compound; space group; case; method; remark; result; measured
CdK4P2; R-3m, no. 166; -; PBEsol; without LO-TO splitting; top optical phonon 344 cm-1; highest zone-centre phonon 355 cm⁻¹ (powder, far-infrared absorption)
HfAl2CaO6; Imm2, no. 44; -; PBE; -; volume 10 Å³/atom; -
Cu3MnK4F12; Cmmm, no. 65; -; PBE+U; -; "lattice constant a 8.225 Å; lattice constant b 16.49 Å; lattice constant c 4.142 Å"; -
WMg3O6; R-3, no. 148; -; r²SCAN; -; volume 11 Å³/atom; -
rhombohedral potassium niobate; -; -; PBEsol; -; computed band gap 2.4 eV; -
PbSbS2Br; C2/m; +2% uniaxial strain along [100]; PBEsol; -; "lowest optical phonon at the zone centre (negative if imaginary) 19.16 cm⁻¹; mean electronic relative permittivity 10.40; long-wavelength refractive index (mean over directions) 3.225"; -
ScLuY2O6; R3, no. 146; ordered R3 structure with 50% unlike-atom pairs; SevenNet-l3i5 (machine-learned potential); -; energy relative to the R3 order with 100% unlike pairs 12.25 meV/atom; -
Ga2LuScO6; P-3m1, no. 164; -; WC; -; mean electron mass 0.33 m_e; -
Ga5In3Se6S2; P3m1, no. 156; under biaxial strain of +1% in the (0001) plane; r²SCAN+D3(BJ); -; strain normal to the (0001) plane -0.488 %; -
manganese dioxide; Fm-3m, no. 225; -; PBE; -; volume 9 Å³/atom; MnO2 (P42/mnm): volume 9.25 Å³/atom (diffraction)
SnZnMgO4; Imma, no. 74; -; HSE06@PBE; -; computed band gap 3.3 eV; -
TiCs3F7; P4/mbm, no. 127; +2.4% (001) biaxial strain, out-of-plane dimension fixed; PBE; -; "mean distance to the nearest neighbour 2.344 Å; shortest distance from Ti to its first shell of neighbours 1.893 Å; longest distance from Ti to its first shell of neighbours 1.895 Å"; -
NiPtIr2Si4; Pm, no. 6; under biaxial strain of -0.8% in the (100) plane; PET-OMAD-S (machine-learned potential); -; volume 14 Å³/atom; -
cadmium iodide; -; sheet, strained +2.25% along both in-plane axes; PET-OMat-S (machine-learned potential); -; "energy relative to the unstrained cell 5.022 meV/atom; mean in-plane stress, positive in tension 0.628 N/m"; -
strontium disilicide; P-3m1, no. 164; fixed CaSi2 cell; RPBE; -; "density of states within about 0.2 eV of the Fermi level 0.212 states/eV per atom; mean Fermi velocity 6.215 10⁵ m/s"; -
TiZrMg2O6; P4/mmm, no. 123; -; r²SCAN+rVV10; -; lowest optical phonon at the zone centre (negative if imaginary) -314.5 cm⁻¹; -
cadmium germanium nitride; R3m, no. 160; fixed CdSiN2 cell; PBEsol; -; mean distance to the nearest neighbour 1.875 Å; -
B6N5P; R3, no. 146; under biaxial strain of -2.4% in the (0001) plane; GLLB-SC; -; hole mass (harmonic mean over directions) 0.741 m_e; -
NbSiC2; P63mc, no. 186; -; PBEsol; -; "density 4.947 g/cm³; mean distance to the nearest neighbour 1.954 Å; lattice constant a 3.195 Å; lattice constant c 22.02 Å; mean distance from the Nb site to its 4 nearest neighbours 2.073 Å"; -
arsenic triselenide; -; sheet, uniaxial ΔL/L0 = +1.2% along the in-plane direction orthogonal to a shortest lattice vector; PBE; -; "energy relative to the unstrained cell 0.241 meV/atom; uniaxial stress, positive in tension 0.207 N/m"; -
ScBiAl2O6; R3; +0.8% uniaxial strain along [1-100]; PET-MAD-S 1.6+D3(BJ) (machine-learned potential); -; "energy relative to the unstrained cell 0.613 meV/atom; uniaxial stress, positive in tension 2.356 GPa"; -
Co6HfGe4Si2; P-6m2, no. 187; under biaxial strain of +1% in the (11-20) plane; r²SCAN; -; "density of states within about 0.4 eV of the Fermi level 0.566 states/eV per atom; energy relative to the unstrained cell 3.382 meV/atom; mean in-plane stress, positive in tension 4.396 GPa"; -
Cs2ZrF4Br2; P4/mmm; +2% uniaxial strain along [001], other dimensions held; PBEsol; doubtful; density of states at the Fermi level 0.387 states/eV per atom; -
GeSi2N4; Cc, no. 9; under biaxial strain of -2.25% in the (001) plane; LDA; -; mean electron mass 0.75 m_e; -